| Crystal | Space group | System | experimental value | Method | Remark | Result |
|---|---|---|---|---|---|---|
| Ba | No. 229 | - | - | OFR2 | - | average DOS within approximately ±0.2 eV of the Fermi level 1.310 states/eV per atom; average Fermi velocity 3.752 10⁵ m/s |
| VLiMgO₄ | No. 63 | at 5 GPa | VLiMgO4 (Cmcm) at ambient pressure: volume 10.80 Å³/atom (293 K, diffraction) | PBEsol+U | - | V/N 10.4 A^3/atom |
| HgCdMg₂Se₄ | No. 121 | - | - | r²SCAN | - | electron effective mass 0.15 m_e |
| Zn₂CdMg₂Se₅ | No. 119 | - | - | MACE-MPA-0 (machine-learned potential) | - | c44 26.08 GPa; Poisson's ratio (Hill) 0.327; polycrystalline longitudinal sound velocity 4.091 km s⁻¹; polycrystalline transverse sound velocity 2.075 km s⁻¹; θD^el 232.8 K |
| Au2In2Se3S | Pm | - | - | HSE06+D3 | - | computed band gap 2.24 eV |
| MgAs₂O₆ | No. 162 | -2.4% uniaxial strain along [11-20], other dimensions held | - | r²SCAN | without LO-TO splitting | top zone-centre optical mode 773 1/cm |
| GaIn₃P₃As | No. 8 | +2.4% biaxial strain in the (001) plane | - | GGA-PBEsol | - | V/N 25.3 A^3/atom |
| YNiHgGe2 | I-4m2 | +2.25% biaxial strain in the (001) plane, other dimensions held | - | LDA | - | average DOS within approximately ±0.2 eV of the Fermi level 0.264 states/eV per atom; strain energy per atom 12.16 meV/atom; mean in-plane normal stress in the tension-positive convention 4.700 GPa |
| ZnFe₂MnN | No. 123 | +1% biaxial strain in the (110) plane | - | HSE | - | V/N 11.9 A^3/atom |
| Au₃PdZr₂ | No. 99 | - | - | LDA | - | computed band gap 0.00 eV |
| ZnHg₄S₅ | No. 119 | +1% uniaxial strain along [100] | - | Hartree-Fock | - | strain energy per atom 0.524 meV/atom; tension-positive uniaxial stress 0.633 GPa |
| MoTiSi₂C₄ | No. 156 | at 12 GPa | - | optB88-vdW | - | average DOS within approximately ±0.2 eV of the Fermi level 0.259 states/eV per atom |
| SrGeF6 | Fm-3m | - | - | HSE | without LO-TO splitting | top zone-centre optical mode 660 1/cm |
| Al₂AgBaSi | No. 44 | on the lattice of BaMgAl2Si | - | HSEsol+SOC | - | computed band gap 0.00 eV |
| YLuO2H2 | P-4m2 | - | - | r²SCAN | - | crystallographic density Dx 6.997 g/cm³; average nearest-neighbor distance ⟨dNN⟩ 2.250 angstrom; length of lattice vector a 3.683 angstrom; c lattice constant 10.43 angstrom; Lu-site bond length averaged over the 8 nearest neighbours 2.241 angstrom |
| Hf₂Lu₂O₇ | No. 12 | - | - | r²SCAN | - | V/N 15.6 A^3/atom |
| NiZrHfS₄ | No. 8 | -1% biaxial strain in the (001) plane | - | HSE | - | V/N 18.9 A^3/atom |
| Al₂Ag₂STe₃ | No. 5 | - | - | GGA-PBEsol | - | θD^el 206.8 K |
| Zn₃GaHf₂ | No. 166 | - | - | v2-sregTM | - | average DOS within approximately ±0.2 eV of the Fermi level 0.780 states/eV per atom |
| Cd5Zn | P-6m2 | - | - | mBEEF | doubtful: it relaxed to a cell whose proportions differ from the given one's by over 8% | V/N 21.5 A^3/atom |
| InTi₄O₂S | No. 187 | - | - | GGA-PBEsol | without LO-TO splitting | top zone-centre optical mode 493 1/cm |
| AlNiCo₂ | No. 123 | -3% uniaxial strain along [110], other dimensions held | - | HSE | - | frequency of the lowest Γ-point optical mode (negative values denote imaginary frequencies) 176.2 1/cm |
| MgBeGe2As2P2 | C2 | - | - | PBEsol+D3 | - | hole effective mass (harmonic mean over directions) 0.229 m_e; ΔE_mix vs. I4̄ MgBeGe₂P₄ and I4̄ MgBeGe₂As₄ 3.365 meV/atom |
| LiNa₃K₄S₂Se₂ | No. 42 | - | - | r²SCAN | - | crystallographic density Dx 2.390 g/cm³; average nearest-neighbor distance ⟨dNN⟩ 2.906 angstrom; length of lattice vector a 9.226 angstrom; lattice constant b 9.230 angstrom; c lattice constant 14.82 angstrom; average nearest-neighbor distance around Li (CN = 4) 2.711 angstrom |